PET-OMat-S+D3(BJ) (machine-learned potential) run on Sb2SSeTe (R3m), neutral Se vacancy, 35-atom cell, from the pure elements finished: formation energy = 1.74 eV
PBE0@PBE run on MgF2 (Pa-3), (001) surface, 10.0 Å film finished: theoretical band gap = 8.44 eV; vs experiment: bulk MgF2 (P42/mnm): band gap = 12.0 eV
PET-MAD-S 1.6 (machine-learned potential) run on rock salt PaN, substitutional Ta on the Pa site, 1 out of 27 finished: substitution energy = 2.66 eV
DFT (PBEsol) run on RhSn (P213), (001) surface, 7.7 Å film finished: surface energy = 1.21 J/m2
DFT (PBE) run on B2 ScRu (Pm-3m) finished: density of states within about 0.2 eV of the Fermi level = 0.873 states/eV per atom, mean Fermi velocity = 5.414 10⁵ m/s
DFT (PBEsol) run on tetragonal NiCo₂Si₆(100) surface (I4/mmm, #139), 7.6 Å thick film finished: density of states within about 0.2 eV of the Fermi level = 0.528 states/eV per atom
HSEsol run on trigonal In₃PAsSb(112̄0) surface (P3m1, #156), 4.4 Å thick film finished: ionization energy = 5.56 eV
DFT (r2SCAN) run on Si2Se3S (C2) (remark: doubtful: it includes the strain energy of another functional's geometry) finished: formation energy = -0.56 eV/atom
WC run on monoclinic Pt₂Pd₂GeSi₃ (Pm, #6) (remark: doubtful: it includes the strain energy of another functional's geometry) finished: formation energy = -0.61 eV/atom
DFT (PBEsol) run on SnC (P3m1) finished: lattice constant a = 3.539 Å, lattice constant c = 9.010 Å
r2SCAN+rVV10 run on TiSnSe4 (C2/m), sheet, 2 layers finished: density of states within about 0.2 eV of the Fermi level = 0.203 states/eV per atom
PBE+D4 run on rhombohedral AlInCTe(112̄0) surface (R3m, #160), 7.1 Å thick film finished: theoretical smallest direct gap = 0.574 eV
DFT (PBE) run on cubic Co(001) surface (Fd3̄m, #227), 7.5 Å thick film finished: net magnetic moment = 1.74 μB/atom
rigid-ion Morse (force field) run on monoclinic SnZrSi₂O₈ (Cm, #8) finished: bulk modulus = 85 GPa
TPSS run on NaCl-type MgTe(001) surface, 11.9 Å thick film finished: electron affinity = 4.08 eV
DFT-LDA run on WCoCuAl (P4mm) finished: density of states within about 0.2 eV of the Fermi level = 0.574 states/eV per atom, mean Fermi velocity = 3.575 10⁵ m/s
DFT (PBEsol) run on monoclinic Zn₃MgO₄ (Pm, #6), neutral O interstitial, relative to the pure elements, supercell of 32 atoms finished: formation energy = 1.27 eV
RPBE run on BP, (10-10) film, about 8 Å thick, with Ga for the outermost B finished: work function = 4.27 eV
DFT (PBEsol) run on VFe2Sn (Fm-3m) (remark: not the ground state) finished: lattice constant a = 5.912 Å; vs experiment: a = 5.959 Å (diffraction)
DFT (r2SCAN) run on trigonal SnGeSi(112̄0) surface (P3m1, #156), film thickness: 6.2 Å, termination: H finished: distance between the film's outermost nuclei other than H = 4.319 Å, shortest distance between two atoms other than H = 2.386 Å
DFT (PBE) run on monoclinic wolframite NbScO₄ finished: static dielectric constant = 28.3
AM05 run on monoclinic SiGe(001) surface (C2/m, #12), film thickness: 13.4 Å, termination: H finished: electron affinity = 3.56 eV
DFT (PBEsol) run on rutile SnO2 (P42/mnm), neutral Sn vacancy, 24-atom cell, O-rich finished: formation energy = 7.17 eV
DFT (PBE) run on orthorhombic MoWNb₂ (Pmm2, #25), substitutional Pb on the Nb site (site 2 of 4), 12.5% Pb substitution finished: lattice constant a = 3.236 Å, lattice constant b = 4.624 Å, lattice constant c = 9.220 Å, mean distance from the doped site to its 14 nearest neighbours = 3.036 Å, change in volume per atom = 2.102 %